1. C₁₂H₁₂S₄ (P2₁/c), under an applied pressure of 1 GPa: r2SCANh theoretical minimum direct band gap 2.125 eV
2. C₁₈H₄F₄N₄S₄ (P1̄), under an applied pressure of 1 GPa: r2SCAN+rVV10 atomic volume 11.1 A^3/atom; vs experiment: C18H4F4N4S4 (P-1) at ambient pressure: volume 12.15 Å³/atom (93 K, diffraction)
3. NiAl₃ (P6₃/mmc): PBEsol+DMFT largest paramagnetic-state d-shell local moment at long times 0.042 μ_B, largest unscreened (instantaneous) d-shell local moment 0.968 μ_B, quasiparticle mass enhancement factor m*/m_b 1.059
4. Rb₃KBe₂Pb₂ (Pm): DFT (r2SCAN) theoretical bandgap energy 0.61 eV
5. Au8Ag3 (C2/m), -3% biaxial strain in the (001) plane: r2SCAN+SOC near-Fermi-level density of states (DOS, window half-width ≈ 0.4 eV) 0.262 states/eV per atom
6. CrRhNi6 (P4/mmm): DFT (r2SCAN) magnetic moment 0.50 μ_B/atom
7. CaSc2FeS6 (R-3): hybrid DFT (HSE06) magnetic moment 0.20 μ_B/atom
8. Co₇Al (Fm3̄m): DFT (r2SCAN) compression modulus 193 GPa
9. Cs₂AgBiCl₆ double perovskite (Fm3̄m): DFT-PBEsol average ε_∞ 4.462, mean long-wavelength refractive index 2.112, birefringence (n_e − n_o) 0.000
10. YNaO2 (P63/mmc): DFT-PBEsol mass per unit volume 3.568 g/cm^3, mean NN distance 2.164 Å, a-axis lattice constant 3.465 Å, lattice constant c 12.88 Å, average of the 2 shortest interatomic distances from the Na site 2.125 Å
11. perovskite KNiF₃: LAK magnetic moment 0.00 μ_B/atom
12. Pb₂CdZnSe₄ (Pm): DFT-PBEsol effective mass of electrons 0.47 mₑ
13. Ba₂ZnO₃ (Immm), uniaxially strained by +2% along [100]: PET-OMat-S (machine-learned potential) total energy per atom referenced to zero strain 1.975 meV/atom, uniaxial stress (+ tensile, − compressive) 1.728 GPa
14. Mn₂Au₄Zn₃ (C2/m): hybrid DFT (HSE06) formation enthalpy -0.27 eV per atom
15. TiAl3-type TaPd₃, (110) in-plane biaxial strain of +0.5%: DFT-PBEsol near-Fermi-level density of states (DOS, window half-width ≈ 0.2 eV) 0.359 states/eV per atom, mean Fermi speed 5.267 10⁵ m/s, total energy per atom referenced to zero strain 0.934 meV/atom, average in-plane normal stress (+ tensile, − compressive) 2.192 GPa
16. Cr₅Ir (P4/mmm), (100) in-plane biaxial strain of -1%: DFT (r2SCAN) (remark: doubtful) atomic volume 13.0 A^3/atom
17. SrCu₂O₂ (I4₁/amd), (100) in-plane biaxial strain of -2%: HLE16 effective mass of electrons 0.82 mₑ
18. brownmillerite-type Ca₂Al₂O₅: SCAN theoretical bandgap energy 4.24 eV
19. C₈H₇ClO₂Ru (P1̄), (001) in-plane biaxial strain of +2%: HSE06+D3(BJ) theoretical bandgap energy 3.99 eV
20. CuPAsN (I2₁2₁2₁): DFT-PBEsol near-Fermi-level density of states (DOS, window half-width ≈ 0.2 eV) 0.054 states/eV per atom
21. CdPt4Zn3 (I4/mmm): DFT-PBEsol (remark: without LO-TO splitting) highest optical phonon frequency at Γ 217 cm^-1
22. LaY₃Ag₂ (P4/mmm), uniaxially strained by +3.6% along [110]: SevenNet-l3i5 (machine-learned potential) atomic volume 28.4 A^3/atom
23. NaGaSTe (Ima2), at 4.5 GPa: TASK effective mass of electrons 0.32 mₑ
24. MgCu₂SiSSe₃ (P1), ordering with P1 symmetry, 50% of pairs unlike: PBEsol+U (remark: doubtful: it includes the strain energy of another functional's geometry) total energy with respect to the Cm configuration with 67% unlike-atom pairs 15.76 meV/atom